First-principles data

| compound | symmetry | case | theory | remark | result | experimental value |
|---|---|---|---|---|---|---|
| PtPd<sub>3</sub>CuAl<sub>3</sub> | P4mm | - | GGA-PBE | - | D(E) averaged from about 0.2 eV below to about 0.2 eV above E<sub>F</sub> 0.346 states/eV per atom | - |
| Mg<sub>2</sub>PdAg | P4/mmm | (110) biaxial strain, ε = +3.6% | GGA-PBE | - | softest optical mode frequency at q = 0 (negative if unstable) 75.01 1/cm | - |
| Ga<sub>3</sub>AlN<sub>4</sub> | P-43m | - | GGA-PBEsol | without LO-TO splitting | highest Γ-point phonon frequency 693 1/cm | - |
| GaBSb<sub>2</sub> | P3m1 | at the lattice parameters of InBSb<sub>2</sub> | revPBE | - | D(E) averaged from about 0.2 eV below to about 0.2 eV above E<sub>F</sub> 0.137 states/eV per atom | - |
| BaMgFeH<sub>6</sub> | F-43m | - | optB88-vdW | - | computed minimum direct band gap 1.480 eV | - |
| Ba2SrHf3O9 | P-3m1 | - | GGA-PBEsol | doubtful | reciprocal of the direction-averaged inverse hole effective mass 1.185 m_e | - |
| rock salt YbTe | - | at the lattice parameters of EuTe | GGA-PBEsol | without LO-TO splitting | highest Γ-point phonon frequency 96 1/cm | unstrained YbTe (Fm-3m): zone-centre TO phonon = 98 cm⁻¹ (IR) |
| Sr<sub>2</sub>NCl | R-3m | (0001) biaxial strain, ε = -1% | CHGNet 0.3.0+D3(BJ) (machine-learned potential) | - | mean atomic volume 22 Å3/atom | unstrained Sr2NCl (R-3m): volume = 22.81 Å³/atom (diffraction) |
| lonsdaleite Ge | - | under uniaxial strain of +0.8% in the [11-20] direction | GGA-PBEsol | without LO-TO splitting | highest Γ-point phonon frequency 287 1/cm | unstrained Ge (4-layer polytype, P63/mmc): highest zone-centre phonon = 299 cm⁻¹ (powder, Raman) |
| hexagonal GaInO<sub>3</sub> | - | - | PET-OMAD-S (machine-learned potential) | - | mean atomic volume 12 Å3/atom | volume = 11.42 Å³/atom (diffraction) |
| AlGa<sub>2</sub>N<sub>3</sub> | Cmc2<sub>1</sub> | under uniaxial strain of +2.4% in the [010] direction | PET-OMat-S+D3(BJ) (machine-learned potential) | - | mean atomic volume 11 Å3/atom | - |
| trigonal Te | - | under uniaxial strain of -1.5% in the [11-20] direction | DFT-LDA | without LO-TO splitting | highest Γ-point phonon frequency 124 1/cm | unstrained Te (crystalline tellurium, P3121): highest zone-centre phonon = 142 cm⁻¹ (Raman scattering) |